First-principles data

CoCs<sub>3</sub>Fe<sub>3</sub>O<sub>8</sub> [Cc] / HSE / average volume per atom 19.3 Å^3/atom
Rh<sub>2</sub>Sb<sub>3</sub>Y<sub>3</sub> [R-3m] / r²SCAN / average volume per atom 23.8 Å^3/atom
Ca3La2As4 [Cmcm], no spin / r²SCAN / average volume per atom 28.7 Å^3/atom
N<sub>4</sub>Ta<sub>3</sub> [P2<sub>1</sub>/m] / r²SCAN / average volume per atom 10.3 Å^3/atom
Mn<sub>3</sub>Mo<sub>2</sub>Si [P6<sub>3</sub>/mmc] / r2SCAN+rVV10 / average volume per atom 12.8 Å^3/atom
AlFeGe [P4/nmm] / r²SCAN / average volume per atom 14.5 Å^3/atom
Al<sub>2</sub>LaV [R-3m], NM calculation / r²SCAN / average volume per atom 20.2 Å^3/atom
CoO<sub>2</sub>Rb [C2/c] / r2SCAN+U / average volume per atom 16.3 Å^3/atom
Sr2RuH6 [Fm-3m] / r2SCANh / average volume per atom 12.1 Å^3/atom; vs experimental value: volume 12.19 Å³/atom (diffraction)
Zr3O [R-3m] / r²SCAN / average volume per atom 18.1 Å^3/atom; vs experimental value: Zr3O (R-3c): volume 17.83 Å³/atom (diffraction)
alpha-AgCuO<sub>4</sub>P / r2SCAN+rVV10 / average volume per atom 11.4 Å^3/atom; vs experimental value: volume 11.65 Å³/atom (293 K, diffraction)
Au<sub>3</sub>P<sub>3</sub>V<sub>2</sub> [C2/m] / r2SCAN+rVV10 / average volume per atom 14.9 Å^3/atom
AgKNO<sub>4</sub>Rb [P2] / r²SCAN / average volume per atom 18.7 Å^3/atom
Nb3In6Si [Cm] / r²SCAN / average volume per atom 22.5 Å^3/atom
GeMnO<sub>5</sub>Sr [P4<sub>3</sub>] / r2SCAN+U / average volume per atom 12.7 Å^3/atom
Co<sub>3</sub>FeIrTh [P-6m2] / r²SCAN / average volume per atom 15.4 Å^3/atom